First-principles data

B2 MgSc in Pm-3m, No. 221, Pb incorporated on the Mg sublattice, substituted fraction x = 1/16 | r2SCAN | substitution energy -1.3 eV
ScSbSeTe2 in R3m, No. 160, 2D slab, 2 monolayers | r2SCAN+D3(BJ) | mean distance to the nearest neighbour 2.851 Å | height between the outermost atoms 16.99 Å | mean spacing of the layers 10.03 Å
WMoS2Se2 in Cm | PBE+D3(BJ) | theoretical band gap 0.9 eV; vs expt.: WMoS2Se2 (alloy, P63/mmc): optical gap = 1.74 eV (nanostructure, UV-Vis absorbance)
K3SbTe4 in I-43m, No. 217 | B3LYP | theoretical gap between filled and empty levels 1.488 eV
Si4GeSn3 in R3m, neutral Sn-on-Si antisite (next to 4 Si), 32-atom cell, from the pure elements | PBEsol | defect formation energy 0.0 eV
ordered Hf0.5Ti0.5Br2.5Cl1.5 in P1, No. 1 | PBE+D3(BJ) | volume 29 Å³/atom
Cu2WS2Se2 in Fmm2, No. 42 | MACE-MPA-0+D3(BJ) (machine-learned potential) | shear modulus (Hill average) 22.21 GPa | Young's modulus (Hill average) 52.99 GPa | Poisson's ratio (Hill average) 0.193
LiMnAs in P4/nmm, neutral Mn vacancy, 24-atom cell | PBEsol | mean outward shift of the defect site's first shell of neighbours -0.068 Å | largest shift of a host atom 0.110 Å
Pt (platinum), substitutional Ag impurity, substituted fraction x = 1/27 | PET-OMat-S (machine-learned potential) | substitution energy 0.1 eV
Al2TeSe in R3m, sheet, 1 layer | HSE06 (remark: doubtful) | electron affinity 3.4 eV
TaPbS2 in P6_3/mmc, No. 194, (11-20)-oriented surface, 8.4 Å thick film | PBE (remark: doubtful) | density of states within about 0.2 eV of the Fermi level 0.589 states/eV per atom
ordered Mg0.5Zn0.5O in P-4m2, No. 115 | HSE06@PBE | theoretical widest gap near the Fermi level 3.871 eV | theoretical gap between filled and empty levels 3.871 eV; vs expt.: Mg0.5Zn0.5O (alloy): band gap = 4.5 eV (film)
ordered Zr0.5Ti0.5Si in Pmc2_1, No. 26, neutral antisite Ti on the Zr sublattice, 32-site supercell | r2SCAN | density of states within about 0.4 eV of the Fermi level 0.358 states/eV per atom
InGa2Se2S in Cm, No. 8, 2D slab, 1-layer | PET-OMAD-S+D3(BJ) (machine-learned potential) | energy of formation -0.5 eV/atom
rhombohedral trinickel disulfide, (0001)-oriented surface, 4.7 Å thick film | PBEsol | work function 5.4 eV
EuTe (europium telluride) in Fm-3m, No. 225, (001)-oriented surface, 15.9 Å thick film | LDA (remark: doubtful) | density of states within about 0.2 eV of the Fermi level 0.643 states/eV per atom | spin polarisation near the Fermi level 81.51 %